DFT results

compound & symmetry & system & theory & remark & result & experiment \\
\hline
PbAl2S4 & I422 & - & PET-MAD-S 1.6 (machine-learned potential) & - & lowest q = 0 optical phonon frequency ν_opt (minus sign if imaginary) -31.01 cm⁻¹ & - \\
Nb2Ga & I4/mmm & - & PET-MAD-S 1.6 (machine-learned potential) & - & formation energy -0.21 eV/atom & - \\
Si5Ge4Sn & Imm2 & - & PET-OMat-S (machine-learned potential) & - & lowest q = 0 optical phonon frequency ν_opt (minus sign if imaginary) 55.66 cm⁻¹ & - \\
BaMgCu2P2 & P-3m1 & - & r²SCAN & - & V/N 18.7 Å³ per atom & - \\
ZnGa2SnO6 & R3 & - & LDA & - & effective mass of electrons 0.21 m₀ & - \\
La4AuAg2In & R-3m & - & PET-MAD-S 1.6 (machine-learned potential) & - & C44 13.18 GPa; Poisson's ratio (Voigt–Reuss–Hill average) 0.399; polycrystalline P-wave velocity 3.008 km s⁻¹; polycrystalline shear wave velocity 1.233 km s⁻¹; elastic Debye temperature θD 136.8 K & - \\
BiSO & I4/mmm & - & SevenNet-0 (machine-learned potential) & - & formation energy -0.82 eV/atom & - \\
Y2Ag2Cd3 & C2/m & - & r²SCAN & - & calculated Eg 0.00 eV & - \\
La3Sb2Te & P63/mmc & - & r²SCAN & - & V/N 35.3 Å³ per atom & - \\
TiPtSn & P63/mmc & - & r²SCAN & - & V/N 17.6 Å³ per atom & TiPtSn (F-43m): volume 19.48 Å³/atom (diffraction) \\
ordered Cd0.75Hg0.25Se & Pm & - & r²SCAN & - & V/N 29.1 Å³ per atom & - \\
Rh2Al3 & Fddd & - & AM05 & doubtful: it includes the strain energy of another functional's geometry & total energy with respect to the I4/mmm structure 32.49 meV/atom & - \\
FePt2Ga & P4/mmm & - & PET-OMat-S (machine-learned potential) & - & V/N 14.5 Å³ per atom & - \\
Zr2AlO & P63/mmc & cell parameters taken from Ti2AlO & GAM & - & electronic density of states near the Fermi level (within about 0.2 eV) 0.475 states/eV per atom & - \\
TaCo3 & I4/mmm & - & vdW-DF-cx & doubtful: it includes the strain energy of another functional's geometry & formation energy -0.23 eV/atom & - \\
ZrSn2S4Se2 & C2/m & +1.5% biaxial strain in the (001) plane & optB88-vdW & - & V/N 25.1 Å³ per atom & - \\
LaPd & Pnma & cell parameters taken from PuPd & PBEsol+SOC & - & electronic density of states near the Fermi level (within about 0.2 eV) 0.744 states/eV per atom & - \\
TaCu2 & I4/mmm & - & SG4 & - & V/N 13.6 Å³ per atom & - \\
FeSi & Pm-3m & -0.5% uniaxial strain along [001] & r²SCAN & - & V/N 10.1 Å³ per atom & - \\
TiAu4 & I4/m & - & r²SCAN & - & formation energy -0.31 eV/atom & - \\
CdMoIr2 & P4/mmm & - & PBEsol & - & bulk modulus B0 237 GPa & - \\
C6Br4O6Ru2 & C2/m & - & r²SCAN+D3(BJ) & - & V/N 19.3 Å³ per atom & - \\
MoTe2 & P63mc & cell parameters taken from TiTe2 & LDA & - & calculated Eg 0.00 eV & unstrained MoTe2 (2H, P63/mmc): band gap 1.0 eV \\
beta-GaSe & P63/mmc & under uniaxial strain of +2% in the [11-20] direction & rev-vdW-DF2 & - & strain energy per atom 2.348 meV/atom; uniaxial stress σ (positive in tension) 1.552 GPa & - \\
MgScPt4Ga2 & Amm2 & - & optB88-vdW & - & electronic density of states near the Fermi level (within about 0.2 eV) 0.336 states/eV per atom & - \\
Mn3HgS4 & Pmm2 & - & LDA & not the ground state & net magnetization 1.86 μ_B/atom & - \\
Ca6SnSiO2 & P4/mmm & P4/mmm order with 67% unlike pairs & r²SCAN & - & energy relative to the Fm-3m ordering -2.434 meV/atom & - \\
TiPtO4 & Imm2 & - & PBEsol & - & calculated Eg 0.00 eV & - \\
ScSiO & R-3m & - & RPA@r²SCAN & - & formation energy -2.20 eV/atom & - \\
SrAuSn2 & Cmcm & under uniaxial strain of -2% in the [100] direction & vdW-DF-cx & - & electronic density of states near the Fermi level (within about 0.2 eV) 0.354 states/eV per atom & - \\
Mg2Ag3PdAl4 & P1 & under uniaxial strain of +2.4% in the [100] direction, other dimensions fixed & PBEsol & - & electronic density of states near the Fermi level (within about 0.2 eV) 0.297 states/eV per atom; strain energy per atom 4.085 meV/atom; uniaxial stress σ (positive in tension) 2.948 GPa & - \\
ordered Si0.5Ge0.5 & P-6m2 & +1.5% biaxial strain parallel to (10-10), zero out-of-plane strain & r²SCAN & - & mh* (harmonic average over directions) 0.176 m₀; strain energy per atom 5.983 meV/atom; direction-averaged in-plane stress σip (positive for tension) 3.032 GPa & - \\